Simulation summary

PBE+D3(BJ) run on AuAl3 (Fm-3m) finished: volume = 16.5 Å³/atom
PBEsol run on EuTe (Fm-3m) finished: mean Fermi velocity = 1.568 10⁵ m/s, largest spin moment on one atom = 6.597 μB; vs measured: ordered moment = 6.94 μB (NaCl type, for Eu, extrapolated to 0 K)
PBE run on tetragonal BaTiO3 (P4mm) finished: volume = 13.5 Å³/atom; vs measured: volume = 12.85 Å³/atom (diffraction)
PBE run on PdCo3GeSi3 (R3) finished: lattice constant a = 6.449 Å, lattice constant c = 8.087 Å, density = 7.528 g/cm³, mean distance to the nearest neighbour = 2.358 Å, shortest distance from Pd to its first shell of neighbours = 2.448 Å, longest distance from Pd to its first shell of neighbours = 2.858 Å
PBE run on Ta2O5 (Pmmn), biaxially strained by -0.75% in the (100) plane finished: mean electron mass = 0.42 m_e
PBEsol run on Ga2AlN3 (P3m1), under uniaxial strain of -3% in the [11-20] direction, other dimensions fixed finished: hole mass (harmonic mean over directions) = 0.608 m_e, energy relative to the unstrained cell = 11.79 meV/atom, uniaxial stress, positive in tension = -11.44 GPa
PBE run on Nb3N5 (Cmcm) finished: lattice constant a = 3.887 Å, lattice constant b = 10.32 Å, lattice constant c = 10.34 Å, density = 5.584 g/cm³, mean distance to the nearest neighbour = 1.992 Å, shortest distance from N to its first shell of neighbours = 1.940 Å
PET-MAD-S 1.6 (machine-learned potential) run on Hf3Zr3TiN7 (I4mm) finished: energy of formation = -1.93 eV/atom
PBEsol run on ordered Ga0.5Al0.5N (R3m), uniaxial strain ε = +0.75% along [11-20] finished: lattice constant a = 3.138 Å, lattice constant c = 15.35 Å, density = 4.723 g/cm³, mean distance to the nearest neighbour = 1.906 Å, shortest distance from Ga to its first shell of neighbours = 1.936 Å, longest distance from Ga to its first shell of neighbours = 1.957 Å
GFN1-xTB (tight binding) run on Ge-II finished: volume = 19.2 Å³/atom; vs measured: Ge (Fd-3m): volume = 22.64 Å³/atom (298 K, diffraction)
PET-OMat-S (machine-learned potential) run on WGeSiO6 (P2) (remark: without LO-TO splitting) finished: top optical phonon = 968 cm-1
r2SCAN run on MoReS2Se2 (P-6m2) finished: net moment = 0.12 μB/atom